DFT results

With PBEsol, we obtain for Sr3Sc2O5S [P4/mmm, No. 123] a shear modulus (Hill average) of 27.48 GPa, a Young's modulus (Hill average) of 74.95 GPa, an elastic constant C11 of 179.9 GPa, an elastic constant C12 of 103.0 GPa and an elastic constant C13 of 50.69 GPa.

With DD-r2SCANH, we obtain for lithium peroxide (LiO) [C2/m, No. 12] a theoretical band gap of 7.10 eV. Experimentally, LiO (P63/mmc) has an optical gap of 3.0 eV (powder, 295 K, UV/Vis diffuse reflectance).

With r²SCAN, we obtain for YCuOSe [P4/nmm, No. 129] (at 5 GPa) a static dielectric constant of 15.9.

Calculations on Ba2PtCuN [P4/mmm, No. 123] with vdW-DF-cx yield a formation energy of -0.52 eV per atom.

With r2SCAN+D3(BJ), we obtain for Cs2NaIrCl6 [Fm-3m, No. 225] (+0.8% uniaxial strain along [110]) a static dielectric constant of 5.9.

Calculations on Ni2CoGa [F-43m, No. 216] with PBEsol yield a lowest optical phonon at the zone centre (negative if imaginary) of 178.8 cm⁻¹.

With LC-ωPBE, we obtain for ZnAlSbTe [R3m] a theoretical smallest direct gap of 6.385 eV.

Calculations on AcInSe2 [P21/m] (on the lattice of AcInTe2) with PBEsol yield a static dielectric constant of 38.1.

With HSE06, we obtain for TaWV4 [Cmmm] a volume of 14.3 Å³ per atom.

Calculations on Hf3ZrC4 [P4/mmm] with r²SCAN yield a formation energy of -1.12 eV per atom.

Calculations on GaP [P63/mmc] with PET-OMAD-S (machine-learned potential) yield a formation energy of -0.03 eV per atom. Experiment gives GaP (sphalerite, F-43m) a formation enthalpy of -24.4 kcal/mol (298 K, dissociation pressure).

With PBEsol, we obtain for ordered SnSe0.6Te0.4 [C2/m, No. 12] (remark: without LO-TO splitting) a highest zone-center phonon of 130 cm⁻¹.

Calculations on ordered Hf0.5Zr1.5P [I4mm, No. 107] with r2SCAN+SOC yield a formation energy of -1.07 eV per atom.

Calculations on Hf3Ru2Au [P4/mmm, No. 123] with HSE06 yield a bulk modulus of 184 GPa.

With r²SCAN, we obtain for TaSi3C4 [P3m1] a theoretical band gap of 0.00 eV.

With vdW-DF-C09, we obtain for LaAl [Pm-3m] (on the lattice of YAl) a density of states within about 0.2 eV of the Fermi level of 0.437 states/eV per atom and a mean Fermi velocity of 4.589 10⁵ m/s.

With SevenNet-0 (machine-learned potential), we obtain for Ca3Ta2O8 [R-3m, No. 166] a volume of 15.1 Å³ per atom.

Calculations on Ag3AlGa2O6 [C2/m, No. 12] (+2% uniaxial strain along [001], other dimensions held) with r²SCAN yield a mean distance to the nearest neighbour of 1.997 Å, a shortest distance from O to its first shell of neighbours of 1.933 Å and a longest distance from O to its first shell of neighbours of 2.144 Å.

With HSE06, we obtain for Ru3AgNi2 [P3m1, No. 156] (remark: doubtful; without LO-TO splitting) a highest zone-center phonon of 290 cm⁻¹.

With PBEsol, we obtain for cesium nitrate (CsNO3) [Pmmn, No. 59] (+1% biaxial strain in the (100) plane) a lowest optical phonon at the zone centre (negative if imaginary) of 39.69 cm⁻¹, a mean electronic relative permittivity of 2.512 and a long-wavelength refractive index (mean over directions) of 1.585. As measured, unstrained CsNO3 (hexagonal, P31) has a refractive index of 1.55.

With PBEsol, we obtain for TlSbF4 [C2] (-1% biaxial strain in the (001) plane) (remark: doubtful: it relaxed to a cell whose proportions differ from the given one's by over 8%) a volume of 19.3 Å³ per atom. When unstrained TlSbF4 (P21/c) is measured, the volume is 18.04 Å³/atom (diffraction).

With HISS, we obtain for Sc3C2 [R-3m, No. 166] (on the lattice of Sc3N2) a density of states within about 0.2 eV of the Fermi level of 0.238 states/eV per atom.

Calculations on Ti2CuGe [P4/mmm, No. 123] (-0.5% biaxial strain in the (001) plane) with r²SCAN yield a strain normal to the (001) plane of 0.649 %.

With r2SCAN+rVV10, we obtain for zinc-blende ZnO (-2.4% uniaxial strain along [110]) a volume of 11.7 Å³ per atom. Experimentally, unstrained ZnO (P63mc) has a volume of 11.90 Å³/atom (298 K, diffraction).